Simulation summary

Formula & Space group & System & Functional & Remark & Result & experimental value \\
\hline
WHfN₂O₂ & Pc & - & HSE06@PBE & - & calculated band gap 2.00 eV & - \\
Sb₄SSe₂Te₃ & Cm & atomically thin sheet, 2 layers & PBE+D3 & doubtful & ionization energy 4.85 eV & - \\
NbOI₂ & C2 & atomically thin sheet, 1 layer & optB86b-vdW & doubtful: it includes the strain energy of another functional's geometry & energy of formation -1.57 eV/atom & - \\
SnO₂(0001) surface & P3₁21 & 8.5 Å film & DFT-PBE & - & ionization energy 7.52 eV & SnO2 (P42/mnm): ionisation energy = 8.6 eV \\
delta-GaSe & P6₃mc & atomically thin sheet, 3 layers & PBE+D3(BJ) & - & cleavage energy 0.30 J/m2 & - \\
VTaC₂ & R-3m & Pb-for-Ta substitution (Pb_{Ta}), 1 in 7 & DFT (r2SCAN) & - & density of states within about 0.4 eV of the Fermi level 0.406 states/eV per atom & - \\
α-PtO2 & P-3m1 & sheet, 1 layer & PBE0@PBE & - & calculated band gap 3.99 eV & PtO2 (P-3m1): band gap = 1.8 eV (nanostructure, quoted from Jin et al.) \\
Co & Fm-3m & - & PW91 & - & net moment 1.63 μB/atom & saturation moment per atom = 1.7 μB (close-packed cubic) \\